DFT results

Task: estimate the DFT (LDA) result for NiSnO2(OH)2 (P21).
Answer: heat of formation -1.4 eV atom⁻¹

Q: What does DFT-PBE give for Yb7Au3 (P63mc)?
A: The theoretical density is 10.22 g/cm3, the energy relative to the most stable decomposition products is -3 meV/atom, the crystal binding energy relative to isolated atoms is 2.70 eV atom⁻¹ and the electronic density of states at the Fermi level N(E<sub>F</sub>) is 0.87 per eV per atom.

Task: estimate the DFT-r2SCAN result for Ta<sub>2</sub>FeCAs (Cmcm).
Answer: net magnetic moment μ 0.0 μ_B/atom

Task: estimate the r²SCANh result for CdZnS2 (I-42d).
Answer: heat of formation -0.9 eV atom⁻¹

Q: What does r²SCAN+rVV10 give for Li2PbSiS4 (I-42m)?
A: The net magnetic moment μ is 0.0 μ_B/atom.

Q: What does DFT-r2SCAN give for YPtGa<sub>2</sub> (Cmcm) (non-spin-polarized)?
A: The theoretical density is 9.60 g/cm3, the crystal binding energy relative to isolated atoms is 4.89 eV atom⁻¹ and the electronic density of states at the Fermi level N(E<sub>F</sub>) is 0.347 per eV per atom.

Q: What does DFT-HSE06 give for LaInO<sub>3</sub> (Cmcm)?
A: The calculated direct band gap is 4.33 eV.

Task: estimate the DFT-r2SCAN result for K7Gd4Cu4Mo8O40 (P1).
Answer: theoretical density 4.34 g/cm3, energy relative to the most stable decomposition products 49 meV/atom, crystal binding energy relative to isolated atoms 5.33 eV atom⁻¹ and electronic density of states at the Fermi level N(E<sub>F</sub>) 0.13 per eV per atom

Q: What does DFT-HSE06 give for ScNbN<sub>2</sub> (R3m)?
A: The calculated direct band gap is 0.72 eV.

Q: What does DFT-r2SCAN give for TmPaO<sub>4</sub> (P4/mmm)?
A: The theoretical density is 10.24 g/cm3.

Q: What does DFT-r2SCAN give for Tl2ReI6 (Fm-3m)?
A: The net magnetic moment μ is 0.0 μ_B/atom.

Task: estimate the HSEsol result for BaHgO<sub>2</sub> (P6<sub>3</sub>/mmc).
Answer: atomic volume 22 Å³ per atom
In experiments on BaHgO2 (P6322), the volume is 20.59 Å³/atom (diffraction).

Task: estimate the DFT-r2SCAN result for NaAlSe2 (I4/mcm).
Answer: bulk modulus B 32 GPa

Q: What does r²SCAN+rVV10 give for RbCrF<sub>4</sub> (P4/mmm)?
A: The atomic volume is 15 Å³ per atom.

Q: What does r²SCAN+U give for SrMo<sub>2</sub>O<sub>4</sub> (I4<sub>1</sub>/amd)?
A: The atomic volume is 14 Å³ per atom.

Task: estimate the r²SCAN+U result for Ni<sub>2</sub>FeF<sub>6</sub> (P4<sub>2</sub>/mnm).
Answer: largest local moment 3.47 μB, saturation magnetisation μ_0M_s 0.00 T and ferromagnetic stabilization energy relative to the lowest competing magnetic order -19 meV per magnetic atom

Q: What does r²SCAN+U give for CsCo<sub>2</sub>F<sub>7</sub> (P4/mmm)?
A: The net magnetic moment μ is 0.0 μ_B/atom.

Q: What does DFT-r2SCAN give for NaZnN (I4/mmm)?
A: The net magnetic moment μ is 0.0 μ_B/atom.

Task: estimate the DFT-r2SCAN result for Pb<sub>2</sub>MnTeO<sub>6</sub> (Fm-3m).
Answer: μ_0M (r2SCAN) 0.00 T

Q: What does DFT-r2SCAN give for Hf<sub>6</sub>FeAl<sub>2</sub> (P-62m)?
A: The atomic volume is 19 Å³ per atom.

Q: What does DFT-r2SCAN give for ThCo<sub>2</sub>Sn<sub>2</sub> (P4/nmm)?
A: The theoretical density is 9.89 g/cm3, the energy relative to the most stable decomposition products is 97 meV/atom, the crystal binding energy relative to isolated atoms is 4.63 eV atom⁻¹ and the electronic density of states at the Fermi level N(E<sub>F</sub>) is 0.76 per eV per atom.

Task: estimate the DFT-r2SCAN result for FrCuF<sub>3</sub> (Pbcn).
Answer: heat of formation -2.3 eV atom⁻¹

Task: estimate the r²SCANh result for Ba<sub>3</sub>Hf<sub>2</sub>GeO<sub>9</sub> (R-3m).
Answer: heat of formation -3.3 eV atom⁻¹

Task: estimate the DFT-r2SCAN result for NaAs (P2<sub>1</sub>2<sub>1</sub>2<sub>1</sub>).
Answer: heat of formation -0.5 eV atom⁻¹
As measured, NaAs (P212121) has a formation enthalpy of -96.2 kJ/mol (single crystal, 298.15 K).